Compound  Symmetry  System  Method  Remark  Result  experimental value
HgSe  P63/mmc  -  vdW-DF3-opt1  -  mean density of states in a window of roughly ±0.2 eV centred on EF 0.448 states/eV per atom; avg. Fermi velocity vF 2.539 10⁵ m/s  -
TlMgO6Br  P-31m, #162  -  DFT-r2SCAN  -  ΔE relative to the P312 configuration 385.4 meV/atom  -
alpha-strontium aluminate  -  -1.5% (100) biaxial strain  DFT-r2SCAN  -  V/N 13.5 Å^3/atom  unstrained SrAl2O4 (P21): volume 13.71 Å³/atom (diffraction)
CoPtO4  I41md  no spin  DFT (LDA)  doubtful: it includes the strain energy of another functional's geometry  ΔE vs. the FM-initialized calculation -51.27 meV per Co atom  -
YScTe4  C2/c  -  DFT (LDA)  -  mean density of states in a window of roughly ±0.4 eV centred on EF 0.345 states/eV per atom  -
Cs2Cd2SbBi  P4mm, #99  -  HSE12  -  mean density of states in a window of roughly ±0.2 eV centred on EF 0.046 states/eV per atom  -
cubic cesium lead bromide  -  -  DFT-r2SCAN  -  V/N 41.8 Å^3/atom  volume 40.45 Å³/atom (diffraction)
Zn2Rh3Ba  P6/mmm, #191  -2.4% (0001) biaxial strain  DFT-PBEsol  doubtful: the average over energy may be far from the value at the Fermi level itself, and can even change the other way  mean density of states in a window of roughly ±0.2 eV centred on EF 1.149 states/eV per atom  -
VBiCl6  R-3, #148  +1% strain applied along the [0001] axis  BEEF-vdW  -  V/N 26.6 Å^3/atom  -
TlSr2BiO5  Immm  -  SevenNet-l3i5 (machine-learned potential)  without LO-TO splitting  highest-frequency Γ mode without LO–TO splitting 570 1/cm  -
Ir2Co3Si5  C2/m, #12  -0.8% strain applied along the [100] axis  DFT-r2SCAN  -  V/N 11.9 Å^3/atom  -
Ti3CrC2N2  P3m1, #156  -  DFT-PBEsol  -  minimum optical phonon frequency ω_min at the Γ point (imaginary modes negative) 109.2 1/cm  -
HfPtMn  I4mm  -  HISS  -  net spin moment 0.00 Bohr magnetons per atom  -
BaNiO3  P63mc  +2% biaxial strain in the (10-10) plane, other dimensions held  DFT-PBEsol  doubtful  electron band mass 1.62 mₑ  -
Nb2VTiS8  P-3m1, #164  -  DFT-r2SCAN  -  net spin moment 0.09 Bohr magnetons per atom  -
hexagonal chromium disilicide  -  +0.5% strain applied along the [0001] axis  SevenNet-l3i5 (machine-learned potential)  -  elastic strain energy 0.226 meV/atom; axial stress under uniaxial loading (tensile positive) 1.187 GPa  -